DFT results

[r²SCAN] VSe (vanadium monoselenide) [No. 63]: largest on-site spin moment = 2.390 Bohr magnetons
[r²SCAN] KAgBr2 [P-3m1]: hole effective mass (harmonic mean over directions) = 1.165 m₀
[rev-vdW-DF2] InBr [Cmcm], +2% uniaxial strain along [100], other dimensions held: lowest optical-branch frequency at the BZ center (negative for an imaginary mode) = 22.58 1/cm
[PET-OMat-S (machine-learned potential)] GeHf2O6 [No. 21], (100) in-plane biaxial strain of +0.5%: E(ε) − E(0) = 0.242 meV per atom, average in-plane normal stress (+ tensile, − compressive) = 0.367 GPa
[PET-OMat-S (machine-learned potential)] Ru3Fe2AlO9 [No. 65] (remark: not the ground state): lowest optical-branch frequency at the BZ center (negative for an imaginary mode) = -214.6 1/cm
[PBE+D3(BJ)] SnSeTe [No. 156], +2% (0001) biaxial strain, out-of-plane dimension fixed: mean nearest-neighbour (NN) spacing = 2.927 Å, minimum distance from Te to its nearest neighbors = 3.000 Å, first-shell Te bond distance (max.) = 3.248 Å
[PBE] Zr4CoP [No. 124]: cell volume per atom = 18.6 Å^3/atom
[LDA] AgBiF4 [No. 166], constrained to the NaBiF4 lattice: average electron effective mass = 0.82 m₀
[LDA] WCu [No. 51] (remark: doubtful: it includes the strain energy of another functional's geometry): heat of formation = 0.34 eV per atom
[PBE] La4InSnSi4 [No. 83]: cell volume per atom = 25.6 Å^3/atom
[LDA] ordered GaSe0.625S0.375 [No. 8] (remark: doubtful: it includes the strain energy of another functional's geometry): heat of formation = -0.60 eV per atom
[PET-OMat-S (machine-learned potential)] Sc2InAlN4 [R-3m]: lowest optical-branch frequency at the BZ center (negative for an imaginary mode) = 109.0 1/cm
[rVV10] ReMoSSe3 [No. 156]: net magnetization = 0.03 μB/atom
[PET-MAD-S 1.6+D3(BJ) (machine-learned potential)] KNO3 (potassium nitrate) [No. 160] (remark: doubtful: it relaxed to a cell whose proportions differ from the given one's by over 8%): cell volume per atom = 14.4 Å^3/atom; vs observed: volume 15.92 Å³/atom (diffraction)
[r²SCAN] Na3AsSe3 [No. 161]: density ρ = 3.610 g/cm³, mean nearest-neighbour (NN) spacing = 2.630 Å, unit-cell edge length a = 11.88 Å, lattice constant c = 8.595 Å, avg. NN distance at the Na site (3 neighbors) = 2.954 Å
[PBEsol] ordered Ga0.5In0.5P [No. 46]: density ρ = 4.511 g/cm³, mean nearest-neighbour (NN) spacing = 2.406 Å, unit-cell edge length a = 8.006 Å, b = 8.019 Å, lattice constant c = 11.31 Å, avg. NN distance at the In site (4 neighbors) = 2.514 Å
[PBE] CaIn [No. 221]: cell volume per atom = 28.8 Å^3/atom
[PBE+D3(BJ)] MgSn5O6 [No. 99], (001) in-plane biaxial strain of -1.2%: cell volume per atom = 17.1 Å^3/atom
[CHGNet 0.3.0 (machine-learned potential)] ScGaO3 [No. 155], (0001) in-plane biaxial strain of +2%: E(ε) − E(0) = 9.049 meV per atom, average in-plane normal stress (+ tensile, − compressive) = 6.403 GPa
[mBJ] YScTa2O8 [No. 3], uniaxially strained by +1.6% along [010], zero transverse strain: calculated bandgap = 5.30 eV
[MACE-MPA-0 (machine-learned potential)] In5AlPSb5 [No. 8], uniaxially strained by +2% along [100]: E(ε) − E(0) = 1.398 meV per atom, uniaxial tensile stress (negative in compression) = 0.693 GPa
[LDA] CaCr4S8 [R-3m], spins ferromagnetic: cell volume per atom = 19.0 Å^3/atom
[PBEsol] alpha-quartz GeO2 [P3221], +0.75% uniaxial strain along [1-100]: mean transverse strain ε_trans = -0.178 %
[r²SCAN] Fe3CoNi8 [No. 47]: density of states N(E) averaged over approximately EF ± 0.4 eV = 0.522 states/eV per atom, DOS spin polarization near EF = -46.39 %, largest on-site spin moment = 3.180 Bohr magnetons